First-principles data

zincblende indium antimonide(110), 11.7 Å slab | PBEsol | E_vac − E_CBM: 4.01 eV [lab value: electron affinity = 4.59 eV (single crystal, (110) face, photoelectric threshold minus gap)]
3R graphite (carbon) | LDA | V/N: 8.6 Å³ per atom [lab value: volume = 8.74 Å³/atom (diffraction)]
TiMoSe4 (No. 187) | GFN1-xTB (tight binding) (remark: doubtful: it relaxed to a cell whose proportions differ from the given one's by over 8%) | near-Fermi-level density of states (DOS, window half-width ≈ 0.4 eV): 0.603 states/eV per atom
MgZn2Al2Si3N8 (No. 6) | r2SCAN (remark: doubtful: it includes the strain energy of another functional's geometry) | alloy formation enthalpy from the Pm parent compounds Zn3Al2Si3N8 and Mg3Al2Si3N8: 0.090 meV per atom
V2MnCo (No. 123) | PBEsol | net magnetic moment μ: 0.39 Bohr magnetons per atom
ZrTi3Si4 (Pm), neutral Zr-on-Ti antisite (site 2 of 3), 32-atom cell, from the pure elements | PBE | formation energy: -0.09 eV
AgHf2N3(11-20) (No. 166), 9.8 Å slab | PBEsol | E_vac − E_CBM: 2.69 eV
Si2CGe (No. 31), neutral Si antisite on the C site, 32-atom host supercell | PBE | near-Fermi-level density of states (DOS, window half-width ≈ 0.4 eV): 0.169 states/eV per atom
Sr2CuO4(001) (No. 139), 6.0 Å slab | PBE | workfunction: 3.39 eV
Li2VO3 (Cc), (010) surface, 4.2 Å film | PBE+U | E_vac − E_CBM: 2.44 eV
CuAl (No. 187), Pb-for-Cu substitution, site fraction 1/18 | r²SCAN+SOC | near-Fermi-level density of states (DOS, window half-width ≈ 0.4 eV): 0.307 states/eV per atom
strontium gallium tantalate (Sr2GaTaO6) (No. 87), Cl-for-O substitution (6-fold site), site fraction 1/24 | r2SCAN | highest spin moment of any atom: 0.320 μ_B